DFT results

## Cu$_{4}$Ti$_{3}$ (I4/mmm), biaxially strained by +1% in the (001) plane
r2SCAN meta-GGA results
DOS near E$_{F}$ (about ±0.2 eV): 0.398 states/eV per atom
DOS spin polarization near E$_{F}$: -6.50 %
largest local spin magnetic moment μ$_{spin}$: 0.377 μ_B
E$_{strain}$: 1.761 meV atom⁻¹
average in-plane stress (σ$_{xx}$ + σ$_{yy}$)/2 (tensile > 0): 2.169 GPa
measured: unstrained Cu4Ti3 (I4/mmm): ordered moment = 0.17 μB (single crystal, for Ti, 5 K, single-crystal neutron diffraction)

## Sr2AsBr (R-3m), +1.2% biaxial strain in the (0001) plane
DFT (PBEsol) results
static k value: 13.5

## ordered Cd$_{0.2}$Zn$_{0.8}$Se (R3m), (0001) biaxial strain, ε$_{∥}$ = -2.25%, ε$_{⊥}$ = 0
HSE06 hybrid DFT results
computed E$_{gap}$: 1.95 eV
measured: Cd0.2Zn0.8Se (alloy, zincblende, F-43m): band gap = 2.37 eV (film, 300 K, spectroscopic ellipsometry)

## InAgSeS (Pm)
HISS results
volume per atom: 26.5 Å³/atom